Formula	Space group	Case	experiment	Method	Remark	Result
SrRuN3	Cmcm	-	-	HSE06 hybrid DFT	doubtful: it includes the strain energy of another functional's geometry	E_f -0.13 eV/atom
Co3Cu5	Pmm2	-	-	r2SCAN meta-GGA	-	mass per unit volume 9.136 g/cc; average distance from each atom to its closest neighbor 2.464 Å; a-axis lattice constant 2.494 Å; lattice parameter b 4.105 Å; c-axis lattice parameter 8.781 Å; mean bond length between the Cu site and its 12 nearest neighbours 2.523 Å
NdSCl	P4/nmm	-	-	SevenNet-0 (machine-learned potential)	-	bulk modulus 71 GPa
FePd2Ga	P4/mmm	-	-	r2SCAN meta-GGA	-	atomic volume 14.2 Å^3/atom
CuNbO3	P21/c	ε_biax = -1% in the (001) plane	unstrained CuNbO3 (C2/m): smallest direct gap = 2.09 eV (powder, diffuse reflectance)	HSE06 hybrid DFT	-	calculated Eg^dir 1.947 eV; median optical transition energy 6.162 eV
rock-salt yttrium monosulphide	Fm-3m	-	shear modulus = 48.88 GPa (NaCl type, polycrystal), Young's modulus = 125.5 GPa (single crystal, isotropic average of ultrasonic single-crystal elastic constants), C11 = 250 GPa, C12 = 20 GPa	vdW-DF3-opt1	-	density of states within about 0.2 eV of the Fermi energy 0.448 states/eV per atom; avg. Fermi velocity vF 8.844 10⁵ m/s; polycrystalline shear modulus in the Voigt-Reuss-Hill approximation 46.63 GPa; E_VRH 121.6 GPa; C11 255.6 GPa; C12 27.02 GPa
Pb2CuFeO3S	P4/nmm	-	-	MGGAC	-	density of states within about 0.4 eV of the Fermi energy 0.272 states/eV per atom; electron spin polarization in an energy window around EF -46.32 %; largest local magnetic moment (spin contribution) 4.062 Bohr magnetons
RuIrCuZn	F-43m	using the FeIrCuZn cell parameters	-	v2-sregTM	doubtful: the average over energy may be far from the value at the Fermi level itself, and can even change the other way	density of states within about 0.2 eV of the Fermi energy 0.824 states/eV per atom
sodium bisulfide (NaHS)	P21/m	-	NaHS (II, R-3m): formation enthalpy = -56.5 kcal/mol, or -0.817 eV/atom	HSE06 hybrid DFT	-	E_f -0.76 eV/atom
As2O2Te	I4/mmm	-	-	HSE12	-	density of states within about 0.2 eV of the Fermi energy 0.100 states/eV per atom
V7Co	Im-3m	-	-	PET-OMat-S (machine-learned potential)	-	bulk modulus 186 GPa
In3AlN2Sb2	Pmm2	-	-	HSE06 hybrid DFT	-	calculated band-gap energy 0.00 eV
BaPbHgO2Cl2	Cm	-	-	HLE17	-	conduction-band effective mass 1.04 mₑ
MgZnSSe	R3m	under biaxial strain of +2% in the (10-10) plane, other dimensions fixed	-	AM05	-	ΔE vs. the undeformed cell 7.404 meV atom⁻¹; mean in-plane stress σ∥ (positive = tensile) 2.478 GPa
Li3BrI2	Imm2	-	-	GGA-PBEsol	-	lowest zone-center optical phonon frequency (negative if imaginary) 36.44 cm⁻¹; average electronic part of the relative permittivity 3.178; mean long-wavelength refractive index 1.783
aluminium tetraoxycarbide (Al4CO4)	Cmc21	ε_biax = +1% in the (001) plane	-	GGA-PBEsol	-	ΔE vs. the undeformed cell 1.711 meV atom⁻¹; mean in-plane stress σ∥ (positive = tensile) 2.357 GPa
ordered GeSe0.5Te0.5	Cm	-	-	SevenNet-0 (machine-learned potential)	-	atomic volume 26.6 Å^3/atom
15R-zinc(II) sulfide	R3m	+1.5% strain along [0001], no Poisson relaxation	-	PET-OMat-S (machine-learned potential)	-	ΔE vs. the undeformed cell 1.914 meV atom⁻¹; σ_uniaxial (tensile > 0) 1.984 GPa
MoFeIrPb	R3m	-	-	GGA-PBEsol	-	E_f 0.53 eV/atom
WRhNiAg	P4mm	-	-	HSE12s	-	density of states within about 0.2 eV of the Fermi energy 0.861 states/eV per atom; avg. Fermi velocity vF 3.951 10⁵ m/s
Sn2NbS6	-	free-standing 2D crystal	-	r2SCAN meta-GGA	without LO-TO splitting	ω_max(Γ) 340 cm⁻¹
TaPd3	Pmmn	-	-	HISS	without LO-TO splitting	ω_max(Γ) 236 cm⁻¹
PbGe3Si14C2	Pm	+1% biaxial strain in the (100) plane	-	r2SCAN meta-GGA	-	d_max from Ge to its first coordination shell 2.469 Å; strain perpendicular to the (100) plane -0.508 %
CoPdSn2	P-3m1	-	-	PET-OMat-S (machine-learned potential)	-	polycrystalline shear modulus in the Voigt-Reuss-Hill approximation 42.21 GPa; E_VRH 112.2 GPa; C11 144.5 GPa; C12 98.77 GPa; C13 78.08 GPa; C33 183.7 GPa